DFT (PBEsol) predicts that PbCl2 (space group Fm-3m, cubic) ([110] axis strained uniaxially by -1.5%) has a volume of 27.6 A^3/atom. As measured, unstrained PbCl2 (Pnma) has a volume of 25.91 Å³/atom (diffraction).
vdW-DF-cx predicts that W2MoO9 (space group Cmmm, orthorhombic) has a volume of 15.2 A^3/atom.
GFN1-xTB (tight binding) gives ordered AlP0.25As0.75 (space group P-43m, cubic) ([001] axis strained uniaxially by -1%) a volume of 21.5 A^3/atom.
DFT (PBE) predicts that ordered Sn0.5Si0.5O2 (space group P21, monoclinic) (ε_biax = +2% in the (001) plane) has a volume of 19.0 A^3/atom.
MACE-MPA-0 (machine-learned potential) gives ordered ZnS0.5Te0.5 (space group R3m, rhombohedral) a volume of 24.7 A^3/atom.
DFT (r2SCAN) gives Ba2YCu3O8 (space group P4/mmm, tetragonal) (pressure: 8 GPa) a volume of 11.7 A^3/atom.
MACE-MPA-0 (machine-learned potential) gives ScBN2 (space group P3m1, trigonal) (pressure: 4 GPa) a volume of 9.8 A^3/atom.
PET-OMat-S (machine-learned potential) gives TiNbSi4 (space group Pmma, orthorhombic) (ε_biax = -3% in the (001) plane) a volume of 14.3 A^3/atom.
PET-OMAD-S (machine-learned potential) gives TaW (space group Cmme) (-0.5% biaxial strain in the (100) plane) a volume of 16.5 A^3/atom.
DFT (r2SCAN) gives Cu2V3S6Te (space group P-62m, hexagonal) a volume of 16.7 A^3/atom.
GFN1-xTB (tight binding) gives Ga3ScO6 (space group R-3, rhombohedral) a volume of 10.2 A^3/atom.
PBE+D3(BJ) predicts that ordered W0.75Mo0.25S0.5Se1.5 (space group Pm, monoclinic) has a volume of 19.3 A^3/atom.
Stillinger-Weber (force field) predicts that ordered CdS0.8Se0.2 (space group Cm, monoclinic) has a volume of 25.4 A^3/atom.
revTPSS predicts that LaScB2S6 (space group R-3, rhombohedral) has a volume of 22.1 A^3/atom.
PET-OMat-S (machine-learned potential) gives YCoS3 (space group Pm-3m, cubic) a volume of 17.9 A^3/atom.
vdW-DF-C09 predicts that ordered Mg0.75Zn0.25O (space group C2/m, monoclinic) (ε_biax = -2.4% in the (001) plane) has a volume of 9.2 A^3/atom.
r2SCAN+D4 predicts that 4H-SiC (relaxed from P63mc) has a volume of 10.3 A^3/atom. Experimentally, SiC (24-layer polytype, R3m) has a volume of 10.37 Å³/atom (diffraction).
DFT (PBE) predicts that Pt2BeAg (space group Fm-3m, cubic) has a volume of 14.5 A^3/atom.
DFT (PBE) predicts that Ag5PdSn2 (space group Pm, monoclinic) has a volume of 19.0 A^3/atom.
SevenNet-l3i5 (machine-learned potential) gives SrAu2As2 (space group P4/nmm, tetragonal) a volume of 22.9 A^3/atom.
TPSS gives NiSi (space group Pmmn, orthorhombic) ([100] axis strained uniaxially by -1.5%) a volume of 11.2 A^3/atom. When unstrained NiSi (Pnma) is measured, the volume is 12.10 Å³/atom (diffraction).
PET-OMAD-S (machine-learned potential) gives VNbCN (space group P-6m2, hexagonal) a volume of 11.4 A^3/atom.
DFT (r2SCAN) gives AgCu2Al3 (space group Fmm2, orthorhombic) (ε_biax = +1.6% in the (001) plane) a volume of 15.0 A^3/atom.
PBEsol+D3 predicts that MgZn4S4Se (space group R3m) (+1.5% biaxial strain in the (10-10) plane) has a volume of 20.7 A^3/atom.